Simulation summary

We ran HSE06 on trigonal Pd3AgCu2 [P-3m1, no. 164] and found that its lowest optical-branch frequency at the BZ center (negative for an imaginary mode) is 49.04 cm-1.
We ran HISS+SOC on WNbSi [Pmmn] and found that its density of states within about 0.2 eV of the Fermi energy is 0.342 states/eV per atom.
When Lu2Rh2Sb [Immm] is calculated with optB88-vdW, the atomic volume is 20 Å3/atom.
When monoclinic InAl3Ga2N6 [Cm, no. 8] ((001) in-plane biaxial strain of +3%) is calculated with r²SCAN, the atomic volume is 12 Å3/atom.
When W4Te5Se3 [Cm] is calculated with rVV10, the enthalpy of formation is -0.1 eV/atom.
When gamma''-NbNi3 [I4/mmm] is calculated with MS-PBEl, the density of states within about 0.2 eV of the Fermi energy is 0.408 states/eV per atom and the average electron speed at the Fermi level is 4.116 10⁵ m/s.
We ran Stillinger-Weber (force field) on rhombohedral ordered Cd0.4Zn0.6S0.2Se0.8 [R3m, no. 160] ((11-20) in-plane biaxial strain of -4.5%) and found that its lowest optical-branch frequency at the BZ center (negative for an imaginary mode) is 47.40 cm-1.
When cubic cesium hexafluoroplatinate(IV) [Fm-3m, no. 225] is calculated with HSE06, the a is 9.172 angstrom, the ρ is 4.948 g cm⁻³ and the mean nearest-neighbour distance is 2.236 angstrom. Experimentally, it has a = 9.055 Å (X-ray powder diffraction).
When monoclinic ordered LiGeAs0.5P0.5 [Pm, no. 6] is calculated with B3PW91 (remark: doubtful), the calculated band gap is 1.0 eV.
When Al3GaPAsSb2 [Amm2] is calculated with PBEsol, the polycrystalline longitudinal sound velocity is 5.162 km/s, the transverse wave speed cT in a polycrystalline solid is 2.912 km/s and the θD from the mean sound velocity is 329.4 K.
We ran r²SCAN on trigonal BaAl2C2 [P-3m1, no. 164] and found that its atomic volume is 15 Å3/atom.
When infinite-layer CaCuO2 is calculated with PBEsol+D3(BJ), the calculated band gap is 0.0 eV. As measured, it has a band gap of 1.5 eV.
We ran MACE-MPA-0 (machine-learned potential) on CaAgCdSi2 [I-4m2] (remark: without LO-TO splitting) and found that its highest-frequency Γ mode without LO–TO splitting is 428 cm-1.
When rhombohedral Lu2AgC [R-3m, no. 166] is calculated with r²SCAN, the enthalpy of formation is -0.4 eV/atom.
When triclinic Rb3TlSi2Se6 [P1, no. 1] is calculated with r²SCAN, the average high-frequency dielectric constant is 4.248 and the zero-frequency electronic refractive index (directional average) is 2.061.
We ran r2SCAN+rVV10 on hexagonal nitrogen [P63/mmc, no. 194] ([11-20] axis strained uniaxially by +1.5%) and found that its calculated lowest direct band-gap energy E_dir is 7.296 eV. Measurements on N2 (Pa-3) find an optical gap of 8.5 eV (film, 6 K, VUV absorption).
When tetragonal BaTeSe2 [P4mm, no. 99] (under biaxial strain of +2% in the (001) plane, other dimensions fixed) is calculated with HSE03, the average electron speed at the Fermi level is 4.271 10⁵ m/s.
We ran r2SCAN+SOC on hexagonal WRh5 [P-62m, no. 189] and found that its density of states within about 0.2 eV of the Fermi energy is 1.044 states/eV per atom.
When trigonal HfSeTe [P3m1, no. 156] (3 GPa) is calculated with rVV10, the atomic volume is 26 Å3/atom.
We ran CHGNet 0.3.0 (machine-learned potential) on tetragonal Ga4BAs5 [I-4m2, no. 119] and found that its lowest optical-branch frequency at the BZ center (negative for an imaginary mode) is 25.23 cm-1.
When tetragonal CrFe2Pd2 [I4/mmm, no. 139] is calculated with PBEsol (remark: doubtful), the bulk modulus B is 190 GPa.
When orthorhombic ordered GaP0.8Sb0.2 [Imm2, no. 44] is calculated with PBEsol+D3, the atomic volume is 22 Å3/atom.
When LiRuCl6 [P-1] is calculated with PET-OMat-S (machine-learned potential), the bulk modulus B is 13 GPa.
We ran r2SCAN+D3(BJ)-ATM on tetragonal ordered In0.8Ga0.2P [I-4, no. 82] and found that its lowest optical-branch frequency at the BZ center (negative for an imaginary mode) is 80.15 cm-1.
We ran r2SCAN+rVV10 on orthorhombic TaNiB [Cmcm, no. 63] and found that its enthalpy of formation is -0.6 eV/atom.
We ran r²SCAN on MgAl2TiO6 [R-3] (remark: doubtful) and found that its harmonic mean of the directional hole effective masses is 1.153 m₀.
We ran r2SCAN+rVV10 on tetragonal NaBaAgSnSe4 [I-4, no. 82] and found that its calculated lowest direct band-gap energy E_dir is 1.540 eV.
When monoclinic Hf3FeCo2Pt6 [C2/m, no. 12] is calculated with PBEsol+SOC, the net magnetization is 0.3 μB per atom.
When Pt3Cd2Cu [P-3m1] (on the lattice of Pt3Ag2Cu) is calculated with HSE06 (remark: without LO-TO splitting), the highest-frequency Γ mode without LO–TO splitting is 228 cm-1.
When AlNbO4 [F-43m] is calculated with HSE06, the enthalpy of formation is -3.0 eV/atom.
When tetragonal CuAg3Zn4 [P4/mmm, no. 123] is calculated with HSE06, the calculated band gap is 0.0 eV.
When rhombohedral ordered Cd0.2Zn0.8S0.8Te0.2 [R3m, no. 160] is calculated with r²SCAN, the harmonic mean of the directional hole effective masses is 0.320 m₀.